First-principles data

Compound	Space group	Case	Functional	Remark	Result	expt.
cubic perovskite strontium metasilicate	-	-	SG4	-	theoretical direct band gap 3.586 eV	-
trigonal B2GaSb3	P3m1	-	HSE06	doubtful	theoretical direct band gap 0.460 eV	-
monoclinic AlGa3N3Sb	Cm	(001) plane strained biaxially by +2.4%	r2SCAN	doubtful: the gap is so narrow that the bands may be crossed or inverted	theoretical direct band gap 0.378 eV	-
orthorhombic Ge3O8Ti	Pmmm	-	DD-RSH-CAM	-	theoretical direct band gap 4.513 eV	-
rhombohedral BaLaNO	R3m	-	LDA	-	theoretical direct band gap 0.890 eV	-
orthorhombic scandium(III) selenide	Immm	-	HSE06	-	theoretical direct band gap 2.215 eV	Sc2Se3 (Fddd): band gap 2.13 eV
orthorhombic carbon diselenide	Cmce	at 1.5 GPa	HSE06+D3	-	theoretical direct band gap 2.657 eV	-
monoclinic ordered In0.75Ga0.25P0.5Sb0.5	C2	(100) plane strained biaxially by +3%	r²SCAN+D4	-	theoretical direct band gap 0.201 eV	-
tetragonal Ba3S7Ti2	I4/mmm	at 2 GPa	HSE06	doubtful	theoretical direct band gap 0.733 eV	-
trigonal BeSeTeZn	P3m1	-	r2SCAN	-	theoretical direct band gap 1.836 eV	-
orthorhombic MgPb2S2Se	Immm	-	LDA	-	theoretical direct band gap 1.147 eV	-
trigonal Bi4GeTe7	P-3m1	(0001) plane strained biaxially by -2%	HSE06	-	theoretical direct band gap 1.103 eV	unstrained Bi4GeTe7 (P-3m1): band gap 0.21 eV (powder, temperature dependence of resistivity in the intrinsic region)
rhombohedral ordered Ga0.2In0.8As0.6P0.4	R3m	at 2 GPa	PBE0	-	theoretical direct band gap 1.274 eV	-
wurtzite beryllium sulfide	-	at 4.5 GPa	HSEsol	-	theoretical direct band gap 6.172 eV	-
tetragonal CuKO	I4/mmm	+3% biaxial (001) strain at constant perpendicular cell length	HSE06	-	theoretical direct band gap 2.748 eV; elastic strain energy 8.661 meV atom⁻¹; average in-plane stress (σxx + σyy)/2 (tensile > 0) 2.106 GPa	-
ecandrewsite (zinc metatitanate)	-	+2.4% biaxial (0001) strain at constant perpendicular cell length	HSE06	-	theoretical direct band gap 4.732 eV	unstrained ZnTiO3 (R-3): band gap 3.1 eV
TlNO3	R3m	-	LDA	-	theoretical direct band gap 2.887 eV	-
rhombohedral ordered In0.2Ga0.2Al0.6P	R3m	-	HSE06	-	theoretical direct band gap 2.211 eV	-
CsGaBr3	C2/m	-	r²SCAN+D3(BJ)	-	theoretical direct band gap 3.457 eV	-
monoclinic CuNbO3	C2/m	(001) plane strained biaxially by +2.4%	DD-r²SCANH	-	theoretical direct band gap 2.416 eV	unstrained CuNbO3 (C2/m): smallest direct gap 2.09 eV (powder, diffuse reflectance)
tetragonal potassium tetrachloroplatinate	P4/mmm	-	HSE06	-	theoretical direct band gap 3.387 eV	-
monoclinic BiO8Sb3	C2	(001) plane strained biaxially by +1%	MS1	-	theoretical direct band gap 2.727 eV	-
rhombohedral ordered Cd0.6Hg0.4Se0.2Te0.8	R3m	(10-10) plane strained biaxially by -0.8%	HSE06	-	theoretical direct band gap 0.618 eV; elastic strain energy 0.892 meV atom⁻¹; average in-plane stress (σxx + σyy)/2 (tensile > 0) -0.526 GPa	-
monoclinic ordered Cs0.5K0.5BiO2	C2	-	HSE06	-	theoretical direct band gap 3.196 eV	-